Q: What does DFT-PBEsol give for the (11-20) L11 NiCu surface in R-3m, no. 166 (t_film = 3.7 Å)?
A: The mean distance to the nearest neighbour is 2.368 Å, the distance between the film's outermost nuclei is 2.426 Å and the shortest distance between two atoms is 2.252 Å.

Task: estimate the HSE06@PBE result for the (010) monoclinic hafnium dioxide surface (t_film = 10.3 Å).
Answer: theoretical smallest direct gap 3.280 eV
Measurements on bulk HfO2 (monoclinic, P21/c) find a smallest direct gap of 5.61 eV (powder, 300 K, diffuse reflectance).

Task: estimate the WC result for a Cd atom occupying an Al lattice site (site 2 of 2) in rhombohedral Al4 C5 Zr2 in R-3m, no. 166 (doped with 25% cadmium).
Answer: density of states within about 0.4 eV of the Fermi level 0.332 states/eV per atom

Task: estimate the DFT-r2SCAN result for Na6SO5 in P3 (remark: doubtful).
Answer: hole mass (harmonic mean over directions) 2.599 m_e

Q: What does DFT-PBE give for a (001)-oriented film of germanium oxide (GeO2) (thickness t ≈ 11 Å)?
A: The lattice constant a is 5.078 Å, the lattice constant b is 5.078 Å, the mean distance to the nearest neighbour is 1.739 Å and the height between the outermost atoms is 10.57 Å.

Q: What does DFT (LDA) give for a 2D slab of trigonal vanadium disulfide (VS2) in P-3m1, no. 164 (1L) (remark: doubtful: it includes the strain energy of another functional's geometry)?
A: The energy of formation is -1.01 eV per atom.

Task: estimate the DFT-PBE result for a neutral vacant Rh site in Ni3Sn-type MoRh3 (supercell size: 24 atoms).
Answer: mean outward shift of the defect site's first shell of neighbours -0.040 Å and largest shift of a host atom 0.069 Å

Q: What does AM05 give for the (110) face of tetragonal sodium carbide (NaC) in I41/acd, no. 142 (t_film = 11.8 Å)?
A: The theoretical band gap is 3.27 eV.